DFT results

V4O7F5 (P1) (at 300 K) was studied in r2SCAN+U, where its frequency ω at which the normalized cumulative κ_L of 100 nm grains reaches 50% equals 97 cm^-1 and its frequency ω at which the normalized cumulative κ_L of 100 nm grains reaches 90% equals 246 cm^-1.
Within HSE06+SOC, Cu2HfTe3 (C2/m) is found to have a σ/τ (undoped, 300 K) of 0.00073 ×10¹⁸ per Ω m s, a σ/τ (undoped, 600 K) of 0.096 ×10¹⁸ per Ω m s and a σ/τ (undoped, 900 K) of 0.60 ×10¹⁸ per Ω m s.
Within r²SCAN, CaLuO(BO3) (Pnma) (at 600 K) is found to have a median speed of heat-carrying phonons along the highest-κ direction of 2.4 km/s and a median lifetime of heat-carrying phonons along the direction of highest thermal conductivity of 1.2 ps.
Electrons in TiNiGe (Pnma) was studied in r2SCAN+SOC (remark: The undoped crystal's own electrons and holes change the coefficient by 10 μV/K or more up to 10²⁰ per cm³ at 300 K, up to 10²¹ at 600 K and up to 10²¹ at 900 K, and the second set's often at heavier doping and lower temperature too. Those values hang on the overlap, and on giving electrons and holes the same relaxation time. HSE06 gives these bands no gap), where its highest power factor normalised by the relaxation time at 300 K equals 6.9 ×10¹⁰ W/(m K² s), its highest power factor normalised by the relaxation time at 600 K equals 18 ×10¹⁰ W/(m K² s) and its highest power factor normalised by the relaxation time at 900 K equals 16 ×10¹⁰ W/(m K² s).
CuS3O9 (Cc) was studied in r2SCAN and HSE06, where its largest ω_LO among the polar modes equals 1380 cm^-1.
ordered AlSb0.5As0.5 (P-4m2) was studied in HSE06+SOC, where its Seebeck coefficient S of the undoped material at 600 K equals -318 uV/K and its Seebeck coefficient S of the undoped material at 900 K equals -196 uV/K.
Within r2SCAN+rVV10, PtSe2 (platinum diselenide) (R-3m) (at 300 K) is found to have a median mean free path Λ of thermal energy carriers of 110 nm, a median group speed of heat-conducting phonon modes of 2.4 km/s and a median τ_ph (heat carriers) of 33 ps.
In2F3 (C2/m) was studied in r²SCAN (remark: without LO-TO splitting), where its highest optical phonon frequency at Γ equals 385 cm^-1.
Within r2SCAN+rVV10, Cs3Sc2Cl9 (R-3c) is found to have a mean atomic volume of 29.2 Å3/atom. In experiments on it, the volume is 30.13 Å³/atom (diffraction).
La3BiO3 (C2/m) was studied in r²SCAN, where its per-axis rms displacement of La atoms from equilibrium at 298 K equals 0.084 Å, its per-axis rms displacement of Bi atoms from equilibrium at 298 K equals 0.094 Å and its per-axis rms displacement of O atoms from equilibrium at 298 K equals 0.101 Å.
BiNiIO6 (P-31c) (at 300 K) was studied in r²SCAN, where its frequency ω at which the normalized cumulative κ_L of 100 nm grains reaches 50% equals 73 cm^-1 and its frequency ω at which the normalized cumulative κ_L of 100 nm grains reaches 90% equals 303 cm^-1.
Within HSE06+SOC, electrons as charge carriers in Ta3SBr7 (Cm) is found to have a highest power factor normalised by the relaxation time at 300 K of 9.7 ×10¹⁰ W/(m K² s), a highest power factor normalised by the relaxation time at 600 K of 12 ×10¹⁰ W/(m K² s) and a highest power factor normalised by the relaxation time at 900 K of 11 ×10¹⁰ W/(m K² s).
Ca3In2As4 (Pnnm) was studied in r2SCAN+rVV10, where its mean force-constant self-term for Ca equals 70 N/m, its mean force-constant self-term for In equals 120 N/m and its mean force-constant self-term for As equals 109 N/m.
SrCaZnSbP (Cmc21) (at 300 K) was studied in r2SCAN+rVV10, where its median mean free path Λ of thermal energy carriers equals 24 nm, its median group speed of heat-conducting phonon modes equals 2.3 km/s and its median τ_ph (heat carriers) equals 11 ps.
Hole carriers in Ca2MgAs2 (Cmc21) was studied in HSE06+SOC, where its thermopower at 300 K for a doping level of 1e+18 cm⁻³ equals 464 uV/K, its thermopower at 300 K for a doping level of 1e+19 cm⁻³ equals 273 uV/K, its thermopower at 300 K for a doping level of 1e+20 cm⁻³ equals 124 uV/K and its thermopower at 300 K for a doping level of 1e+21 cm⁻³ equals 43 uV/K.
Within r2SCAN+U, SrCo2F6 (P-31m) is found to have a phonon free energy at 50 K of 45 meV per atom, a phonon free energy at 100 K of 43 meV per atom, a phonon free energy at 200 K of 29 meV per atom, a phonon free energy at 298 K of 6 meV per atom, a phonon free energy at 600 K of -105 meV per atom and a phonon free energy at 1000 K of -310 meV per atom.
Within r²SCAN, NbV2C (Cmcm) is found to have an Eliashberg coupling constant λ of 0.24, a percentage of the electron-phonon coupling constant λ from the three lowest branches of 23 %, a critical temperature for superconductivity of 0.00 K, a superconducting critical temperature T_c (anisotropic calculation) of 0.00 K, a Sommerfeld constant γ including the electron-phonon factor (1 + λ) of 4.9 mJ/(K² mol of formula units) and a spin-summed Fermi-level DOS of 0.42 per eV per atom.
Within r2SCAN+SOC, electrons in Cu2C3S3 (P-1) (remark: The undoped crystal's own electrons and holes change the coefficient by 10 μV/K or more up to 10²¹ per cm³ at 300 K, up to 10²¹ at 600 K and up to 10²¹ at 900 K, and the second set's often at heavier doping and lower temperature too. Those values hang on the overlap, and on giving electrons and holes the same relaxation time. r2SCAN can close a real gap. HSE06 gives these bands no gap) is found to have a thermopower at 600 K for a doping level of 1e+18 cm⁻³ of -34 uV/K, a thermopower at 600 K for a doping level of 1e+19 cm⁻³ of -34 uV/K, a thermopower at 600 K for a doping level of 1e+20 cm⁻³ of -34 uV/K and a thermopower at 600 K for a doping level of 1e+21 cm⁻³ of -30 uV/K.
ZnInON (Pca21) (at 300 K) was studied in r²SCAN, where its lattice thermal conductivity (κ_l) along [100] equals 25 W m⁻¹ K⁻¹, its lattice thermal conductivity κ_l in the b direction equals 23 W m⁻¹ K⁻¹ and its κ_L along c equals 27 W m⁻¹ K⁻¹.
Within r²SCAN, Ca2InGaS5 (Cmc21) (remark: signs depend on the cell's orientation) is found to have a lattice contribution to the linear electro-optic coefficient r23 of 2.33 pm/V, a lattice contribution to the linear electro-optic coefficient r13 of 0.90 pm/V, a lattice contribution to the linear electro-optic coefficient r51 of -0.33 pm/V, a lattice contribution to the linear electro-optic coefficient r42 of -0.14 pm/V and a lattice contribution to the linear electro-optic coefficient r33 of -0.04 pm/V.
Within r²SCAN, Fe6GaGe (P4/mmm) is found to have a per-axis rms displacement of Fe atoms from equilibrium at 298 K of 0.070 Å, a per-axis rms displacement of Ga atoms from equilibrium at 298 K of 0.069 Å and a per-axis rms displacement of Ge atoms from equilibrium at 298 K of 0.069 Å.
SrCa(SO4)2 (P-3m1) was studied in r²SCAN, where its percent a-axis strain at 1% volumetric strain equals 0.28 and its percent change in lattice parameter c per 1% change in volume equals 0.45.
Electrons as charge carriers in CaTiGeO5 (C2/c) was studied in HSE06+SOC, where its largest ratio of power factor to scattering time at 300 K with a thermopower of at least 100 μV/K in magnitude equals 5.3 ×10¹⁰ W/(m K² s).
Hole carriers in ZrO2 (zirconium dioxide) (Pca21) was studied in r2SCAN+SOC, where its thermopower at 300 K for a doping level of 1e+18 cm⁻³ equals 621 uV/K, its thermopower at 300 K for a doping level of 1e+19 cm⁻³ equals 424 uV/K, its thermopower at 300 K for a doping level of 1e+20 cm⁻³ equals 236 uV/K and its thermopower at 300 K for a doping level of 1e+21 cm⁻³ equals 111 uV/K.